Computed values

When Hf4ZrS10 in C2/m is calculated with GGA-PBEsol, the mass density is 6.866 g/cm^3, the nearest-neighbor distance averaged over all atoms is 2.520 Å, the cell length a is 11.82 Å, the length of lattice vector b is 4.672 Å, the cell length c is 11.19 Å and the β (conventional cell) is 118.2 °.

We ran RPBE on MnFePd6 in P4/mmm (under biaxial strain of +0.75% in the (001) plane) and found that its D(E) averaged from about 0.2 eV below to about 0.2 eV above EF is 0.696 states/eV per atom, its spin polarization near EF is -20.54 % and its largest atomic spin magnetic moment is 4.032 Bohr magnetons.

We ran r²SCAN on ScLuAl2O6 in P21/c and found that its cell length a is 8.313 Å, its length of lattice vector b is 5.164 Å, its cell length c is 5.185 Å, its mass density is 5.526 g/cm^3, its nearest-neighbor distance averaged over all atoms is 1.843 Å and its β (conventional cell) is 92.97 °.

When SnCdTe2 in P-6m2 is calculated with rev-vdW-DF2, the V/N is 38.7 Å^3/atom.

When KLiH2Te2 in Pm is calculated with MS2, the CBM effective mass is 0.70 m0.

When ScInN2 in Cm (-3.6% uniaxial deformation along [100]) is calculated with GGA-PBEsol (remark: doubtful), the CBM effective mass is 0.36 m0.

When FeCoZnSi in F-43m (pressurized to 3 GPa) is calculated with SCAN, the V/N is 11.5 Å^3/atom.

When Sc2InGaO6 in P-3m1 (-2% biaxial strain in the (0001) plane) is calculated with GGA-PBEsol, the lowest zone-center optical phonon frequency (negative if imaginary) is 70.24 cm⁻¹ and the mean electronic dielectric constant ε∞ is 4.679.

When hcp Li in P63/mmc is calculated with r²SCAN, the D(E) averaged from about 0.4 eV below to about 0.4 eV above EF is 0.430 states/eV per atom.

When Ba2TiRuO6 in P4/mmm (under biaxial strain of -2% in the (001) plane) is calculated with GGA-PBEsol (remark: doubtful), the ΔE vs. the undeformed cell is 12.66 meV/atom.

When Li2MnO2 in Immm is calculated with GGA-PBEsol (remark: not the ground state), the mass density is 3.490 g/cm^3, the nearest-neighbor distance averaged over all atoms is 1.931 Å, the cell length a is 2.794 Å, the length of lattice vector b is 3.846 Å, the cell length c is 8.930 Å and the average distance from the Mn site to its 4 nearest neighbors is 1.905 Å.

We ran EAM (force field) on FeAl in Pm-3m and found that its V/N is 13.5 Å^3/atom. In the lab, it shows a volume of 12.32 Å³/atom (diffraction).

When PbFe2TiO6 in R3 is calculated with SevenNet-l3i5 (machine-learned potential), the modulus of rigidity (Hill average) is 46.60 GPa, the E_Hill is 125.2 GPa, the C11 is 233.9 GPa, the C12 is 122.3 GPa, the C13 is 80.20 GPa and the C33 is 187.1 GPa.

We ran MACE-MPA-0 (machine-learned potential) on Ru4PtCu4Al3 in Cm (under biaxial strain of -2% in the (001) plane) and found that its ΔE vs. the undeformed cell is 9.858 meV/atom and its average in-plane stress (tensile positive) is -6.148 GPa.

When rutile GeO2 in P42/mnm (at 6 GPa) is calculated with TPSS, the V/N is 9.5 Å^3/atom. When GeO2 (P42/mnm) at ambient pressure is measured, the volume is 9.26 Å³/atom (diffraction).

We ran PBE+D3(BJ) on beta-Si3N4 (P63/m starting geometry) and found that its formation enthalpy is -1.22 eV atom⁻¹. In the lab, it shows a formation enthalpy of -828 kJ/mol (powder, 298.15 K, fluorine combustion calorimetry).